First-principles data

Compound, Space group, System, Theory, Remark, Result, measured
RuIr2Si6, P-3m1, "neutral Ir vacancy, 36-atom cell, from the pure elements", DFT-LDA, doubtful: it includes the strain energy of another functional's geometry, E_form 2.7 eV, -
ScSbS2Te, -, sheet, DFT (PBE), -, calculated band gap E_g 1.4 eV, -
SnBiSbTe4, #160, "neutral antimony vacancy, 28-atom cell", rev-vdW-DF2, -, mean radial displacement of the defect's first coordination shell (positive outward) -0.010 angstrom; maximum host-atom displacement Δr_max 0.203 angstrom, -
Cu2O, #224, -, DFT (PBEsol), -, average volume per atom 13 Å³ per atom, volume 12.97 Å³/atom (diffraction)
cristobalite SiO2(1 0 0) surface, #92, 5.0 Å film, DFT-LDA, doubtful: it includes the strain energy of another functional's geometry, surface energy 0.8 J/m2, SiO2 (amorphous): mean surface energy 0.27 J/m² (surface enthalpy)
Rb2Tl2BrCl5, #107, -, HSE06 hybrid DFT, -, calculated band gap E_g 1.4 eV, -
CsGaSe3(0 1 0) surface, #14, 12.8 Å film, vdW-DF-cx, doubtful: it includes the strain energy of another functional's geometry, surface energy 0.2 J/m2, -
PbCdTe2, #166, -, DFT (PBEsol), -, bulk modulus 49 GPa, -
Rh, Fm-3m, "(111) surface, 10.9 Å film", rev-vdW-DF2, -, electronic density of states near the Fermi level (within about 0.2 eV) 1.589 states/eV per atom, -
Mg2SnGeN4, #7, -, DFT (PBE), -, electron band mass 0.19 m0, -
KCuMnS2(1 0 0) surface, #119, 3.9 Å film, DFT (PBEsol), -, magnetic moment 1.0 μ_B/atom, -
CoCu(11-20) surface, #187, 4.9 Å film, DFT (PBE), -, workfunction 3.8 eV, -
LiSr2Ca2GaAs4, Cm, -, DFT (PBEsol), doubtful: it includes the strain energy of another functional's geometry, formation energy -1.0 eV atom⁻¹, -
Li5NbO5, C2/m, "Pb substituting for Li (site 2 of 3), 1 in 15", MACE-MPA-0+D3(BJ) (machine-learned potential), -, substitutional energy 3.5 eV, -
RuCoSi2Sb2, R3m, -, DFT (PBEsol), -, formation energy -0.1 eV atom⁻¹, -
antiperovskite Sc3AlC, #221, -, r2SCAN meta-GGA, -, average volume per atom 18 Å³ per atom, -
TiO, -, "slab cut parallel to the (10-11) plane, about 7 Å thick, with N for the outermost O", DFT (PBEsol), -, electronic density of states near the Fermi level (within about 0.2 eV) 0.506 states/eV per atom; near-E_F spin polarization 1.77 %; largest atomic spin magnetic moment 0.085 Bohr magnetons, -
Al, -, -, DFT-LDA, -, electronic density of states near the Fermi level (within about 0.2 eV) 0.388 states/eV per atom; average v_F 15.05 10⁵ m/s, -
InBi(1 0 0) surface, #129, 4.9 Å film, DFT (PBEsol), doubtful, electronic density of states near the Fermi level (within about 0.2 eV) 0.224 states/eV per atom, -
In2S3, R-3c, "(0001) surface, 8.8 Å film", DFT (PBEsol), -, mean NN distance 2.572 angstrom; distance between the top and bottom atomic planes of the slab 6.018 angstrom; minimum interatomic distance 2.510 angstrom, -
CaBrCl, P2/m, "(110) surface, 10.6 Å film", DFT-LDA, doubtful: it includes the strain energy of another functional's geometry, surface energy 0.4 J/m2, -
MgCdTe2, #160, "vanadium at the cadmium position, under +0.75% of biaxial strain in the (0001) plane ({111} on the underlying cubic axes), 14.3% V", DFT (PBEsol), -, calculated largest gap near E_F 0.676 eV; calculated highest occupied to lowest unoccupied eigenvalue gap 0.139 eV, -
GaN, -, "aluminum at the gallium position, 1 in 24", MACE-MPA-0 (machine-learned potential), -, substitutional energy -1.9 eV, -
AlTaO4, P2/c, "(001) surface, 9.8 Å film", HSE06@PBE, -, calculated band gap E_g 4.9 eV, -
InGaSeTe, #8, "ultrathin sheet, 1 layer", optB88-vdW, -, IP 5.6 eV, -
Sc4AlN5(1 0 0) surface, #12, 13.5 Å film, optB88-vdW, -, workfunction 3.0 eV, -
Bi2Sb4Se6Te3, -, sheet, DFT (PBE), -, IP 5.3 eV, -
B4 MgSe(10-10) surface, -, 18.3 Å film, DFT (PBEsol), -, IP 6.2 eV, -
Sn3GeO4, I4mm, -, DFT-LDA, doubtful: it includes the strain energy of another functional's geometry, ΔH_mix relative to SnO (P4/nmm) and GeO (P4/nmm) 6.142 meV/atom, -
Mg2SSe, #123, -, DFT (PBEsol), -, average volume per atom 19 Å³ per atom, -
CuAsS, -, "slab cut parallel to the (001) plane, about 11 Å thick, with Bi for the outermost As", DFT (PBEsol), -, mean NN distance 2.244 angstrom; thickness between the outermost atoms 10.46 angstrom; nearest-neighbor distance between a substituted site and the rest of the film 2.542 angstrom, -
ilmenite-type MgSiO3, -, -, PBE+D3, -, calculated largest gap near E_F 6.064 eV; calculated highest occupied to lowest unoccupied eigenvalue gap 6.064 eV, "MgSiO3 (enstatite, Pbca): band gap 8.8 eV (300 K, normal-incidence specular reflectance)"